First-principles data

* In3GaAlSb5 in Cm, Cd substituting for In (site 1 of 3), 1 in 9: PBE unit-cell edge length a 15.14 Å, cell length b 4.546 Å, cell length c 11.18 Å, average bond length at the dopant site (4 nearest neighbors) 2.821 Å, relative variation of the volume per atom -1.001 %
* rutile-type zirconium(IV) oxide in P42/mnm: PBEsol unit-cell edge length a 4.842 Å, cell length c 3.233 Å, volumetric mass density 5.399 g/cm³, mean nearest-neighbour (NN) spacing 2.093 Å, minimum nearest-neighbour distance 2.093 Å; vs measured: ZrO2 (monoclinic, P21/c): density 5.73 g/cm³
* tetragonal Al2PSb in P-4m2, Te at the Sb position (TeSb), sublattice concentration 1/8: PBE unit-cell edge length a 4.125 Å, cell length c 5.890 Å, average bond length at the dopant site (4 nearest neighbors) 2.737 Å, relative variation of the volume per atom -0.309 %
* AgCuAu3Sn3 in Pm: PBE unit-cell edge length a 5.529 Å, cell length b 4.309 Å, cell length c 7.385 Å
* ZrNbN2 in P-6m2, C substituting for N, 1 in 18: PBE unit-cell edge length a 3.079 Å, cell length c 5.555 Å, average bond length at the dopant site (6 nearest neighbors) 2.247 Å, relative variation of the volume per atom 0.308 %
* CoNi2Si6 in Immm, Sb substituting for Si (next to 2 Co and 2 Ni), 1 in 24: PBEsol unit-cell edge length a 3.816 Å, cell length b 5.384 Å, cell length c 11.45 Å, average bond length at the dopant site (4 nearest neighbors) 2.431 Å, relative variation of the volume per atom 2.712 %
* GaP in R-3m, under +0.75% of biaxial strain in the (0001) plane: PBEsol unit-cell edge length a 3.856 Å, cell length c 19.02 Å
* orthorhombic tantalum nickel boride (TaNiB2) in Pnma: r2SCAN unit-cell edge length a 5.999 Å, cell length b 3.108 Å, cell length c 8.140 Å, volumetric mass density 11.44 g/cm³, mean nearest-neighbour (NN) spacing 2.007 Å, minimum nearest-neighbour distance 1.805 Å; vs measured: a = 6.041, b = 3.104, c = 8.171 Å (diffraction, on the paper's own axes); TaNiB2 (phase not stated): density 10.1 g/cm³
* Zr2W2C3 in R3m: PBEsol unit-cell edge length a 3.143 Å, cell length c 30.52 Å
* orthorhombic tungsten molybdenum silicide (W3MoSi8) in Cmmm: r2SCAN unit-cell edge length a 4.541 Å, cell length b 7.807 Å, cell length c 9.085 Å, volumetric mass density 8.993 g/cm³, mean nearest-neighbour (NN) spacing 2.587 Å, minimum nearest-neighbour distance 2.573 Å
* CdZnO2 in Cm: r2SCAN unit-cell edge length a 12.40 Å, cell length b 3.406 Å, cell length c 6.002 Å, volumetric mass density 6.222 g/cm³, mean nearest-neighbour (NN) spacing 2.029 Å, cell angle beta (conventional cell) 118.0 °
* Pt2S3Se3Sn, 2D sheet: r2SCAN unit-cell edge length a 3.664 Å, cell length b 18.96 Å, thickness between the outermost atoms 2.931 Å
* trigonal SSeSn in P-3m1: PBE+D3(BJ) unit-cell edge length a 3.757 Å, cell length c 11.78 Å; vs measured: a = 3.708 Å (hexagonal, single crystal, first of two samples)
* Au3TaS2Te2 in Cmm2, under -0.8% of biaxial strain in the (010) plane (on the ordered crystal's own axes): LDA unit-cell edge length a 8.106 Å, cell length b 8.749 Å, cell length c 5.881 Å
* monoclinic GeO8Sn3 in P2, Sb at the Sn position (SbSn) (site 2 of 3), sublattice concentration 1/6: PBEsol unit-cell edge length a 4.682 Å, cell length b 5.687 Å, cell length c 5.170 Å, average bond length at the dopant site (6 nearest neighbors) 2.030 Å, relative variation of the volume per atom 1.876 %
* hexagonal hafnium aluminum nitride (Hf4AlN3) in P63/mmc: PBE unit-cell edge length a 3.196 Å, cell length c 24.82 Å
* monoclinic tantalum niobium phosphide (TaNb3P4) in C2, Pb at the P position (PbP) (site 3 of 3), sublattice concentration 1/16: r2SCAN unit-cell edge length a 4.766 Å, cell length b 11.46 Å, cell length c 4.767 Å, average bond length at the dopant site (6 nearest neighbors) 2.717 Å, relative variation of the volume per atom 2.490 %
* hexagonal AsPTa2 in P-6m2: PBEsol unit-cell edge length a 3.324 Å, cell length c 6.780 Å, volumetric mass density 11.97 g/cm³, mean nearest-neighbour (NN) spacing 2.538 Å, minimum nearest-neighbour distance 2.516 Å
* tetragonal Ru-Sn compound RuSn2 in I4/mcm: PBEsol unit-cell edge length a 6.347 Å, cell length c 5.706 Å; vs measured: a = 6.389, c = 5.693 Å (diffraction)
* trigonal mercury zinc sulfide (HgZnS2) in P3m1, Ga at the Zn position (GaZn), sublattice concentration 1/9: r2SCAN unit-cell edge length a 3.980 Å, cell length c 6.681 Å, average bond length at the dopant site (4 nearest neighbors) 2.390 Å, relative variation of the volume per atom 1.169 %
* In2AlAs3 in Cm: PBEsol unit-cell edge length a 7.275 Å, cell length c 4.200 Å, volumetric mass density 5.089 g/cm³, mean nearest-neighbour (NN) spacing 2.515 Å, average bond length from Al to its 4 closest atoms 2.473 Å
* GeSb2Se4 in R3m, Ga substituting for Ge, 1 in 4: rev-vdW-DF2 unit-cell edge length a 4.018 Å, cell length c 38.80 Å, average bond length at the dopant site (3 nearest neighbors) 2.591 Å, relative variation of the volume per atom -0.535 %
* monoclinic MoSTe in Cm: PBE+D3(BJ) unit-cell edge length a 13.47 Å, cell length b 3.326 Å, cell length c 9.895 Å
* In2Ga2S3Se in P3m1: PBE+D3(BJ) unit-cell edge length a 3.764 Å, cell length c 15.99 Å
* tetragonal niobium zirconium oxide (NbZrO4) in P4/mmm: PBEsol unit-cell edge length a 3.553 Å, cell length c 4.971 Å, volumetric mass density 6.567 g/cm³, mean nearest-neighbour (NN) spacing 2.157 Å, average bond length from Zr to its 8 closest atoms 2.184 Å
* beta-trisilicon tetranitride in P63/m, C at the N position (CN) (site 1 of 2), dopant: C, 6.25%: PBEsol unit-cell edge length a 7.690 Å, cell length c 2.905 Å, average bond length at the dopant site (3 nearest neighbors) 1.815 Å, relative variation of the volume per atom 1.447 %
* Nb4N5 in I4/m: PBE unit-cell edge length a 6.891 Å, cell length c 4.290 Å, volumetric mass density 7.200 g/cm³, mean nearest-neighbour (NN) spacing 2.115 Å, average bond length from N to its 4 closest atoms 2.156 Å; vs measured: a = 6.853, c = 4.27 Å (powder)
* InSb in Pmmn: PBE unit-cell edge length a 5.953 Å, cell length b 5.994 Å, cell length c 3.201 Å, volumetric mass density 6.879 g/cm³, mean nearest-neighbour (NN) spacing 3.083 Å, minimum nearest-neighbour distance 3.083 Å; vs measured: InSb (F-43m): density 5.775 g/cm³ (298 K)
* hexagonal tantalum niobium nitride (Ta2NbN3) in P-6, Bi at the Ta position (BiTa) (3-fold site), dopant: Bi, 25%: PBE unit-cell edge length a 5.410 Å, cell length c 2.881 Å, average bond length at the dopant site (3 nearest neighbors) 2.419 Å, relative variation of the volume per atom 5.425 %
* rhombohedral titanium nickel aluminum phosphide (Ti2Ni2AlP) in R3m: PBE unit-cell edge length a 3.961 Å, cell length c 19.51 Å
* TaSi3C4 in P3m1, N substituting for C (site 2 of 8), 4.17% N: r2SCAN unit-cell edge length a 3.131 Å, cell length c 21.16 Å, average bond length at the dopant site (4 nearest neighbors) 2.020 Å, relative variation of the volume per atom -0.354 %
* tetragonal copper indium gallium selenide (Cu2InGaSe4) in I-4, Si at the Ga position (SiGa), sublattice concentration 1/4: PBE unit-cell edge length a 5.778 Å, cell length c 11.56 Å, average bond length at the dopant site (4 nearest neighbors) 2.450 Å, relative variation of the volume per atom 0.170 %